Computed values

Formula  Symmetry  Case  Method  Atomic volume [Å³ per atom]  expt.
In2Al4As5Bi  P3m1  ε_biax = -2.25% in the (0001) plane  AM05  25.3  -
monoclinic silver antimony sulfide  C2/c  initial structure: C2  DFT-LDA  21.5  volume 23.17 Å³/atom (diffraction)
MgPd2Ag  P4/mmm  -  HSE06 hybrid DFT  16.0  -
Sr4IrAg3  R-3m  -  PET-OMat-S (machine-learned potential)  28.3  -
Mo2Co3Si4  Imm2  -  MACE-MPA-0 (machine-learned potential)  14.0  -
Hf2GeSiO8  P-4m2  ε_biax = +1.5% in the (001) plane  DFT (PBEsol)  11.9  -
Pb3GeSe4  I4/mmm  -  MACE-MPA-0 (machine-learned potential)  28.5  -
HfSn4Se10  P-3m1  -4.5% strain applied along the [1-100] axis  HSE06+D3  25.8  -
scandium digermanide  Cmcm  ε_biax = -1.6% in the (001) plane  PET-OMAD-S (machine-learned potential)  17.4  -
Cd3Sn2Se2Te3  C2/m  ε_biax = +1.5% in the (001) plane  r2SCAN meta-GGA  28.4  -
Hf3Ta2N5  C2/m  ε_biax = +2.4% in the (001) plane  PET-MAD-S 1.6 (machine-learned potential)  11.6  -
Nb2Ni3Si4  P-3m1  -  DFT (PBEsol)  14.2  -
MgCoSn2O6  R3  -  DFT (PBEsol)  11.3  -
Ba3GaAlSn2  Imm2  -  HISS+SOC  35.3  -
AuInSnTe4  I-4  -  HSE06 hybrid DFT  34.4  -
Ba2SnSeS6  Pmn21  -  r2SCAN meta-GGA  26.0  -
rubidium lithium molybdate  P31c  ε_biax = +1% in the (0001) plane  r2SCAN meta-GGA  18.2  -
C18H22Al2O4Se2  P-1  pressurized to 3 GPa  r2SCAN+D3(BJ)  9.1  C18H22Al2O4Se2 (P-1) at ambient pressure: volume 11.39 Å³/atom (163 K, diffraction)
BeCdSnO4  I-4  -  r2SCAN meta-GGA  13.4  -
Na2Li2MgZnTe4  Cm  +1.2% strain applied along the [010] axis  PET-OMAD-S (machine-learned potential)  26.6  -
Al7NSb6  I-4m2  -  DFT (PBEsol)  25.3  -
MgGaAlS3Se  Cm  -  r2SCAN meta-GGA  22.9  -
TaW2S6  Cm  -1.6% strain applied along the [010] axis  r2SCAN+D3(BJ)  18.1  -
dicalcium ruthenate  Cmce  pressurized to 8 GPa  MACE-MPA-0 (machine-learned potential)  12.1  Ca2RuO4 (Pbca) at ambient pressure: volume 12.69 Å³/atom (diffraction)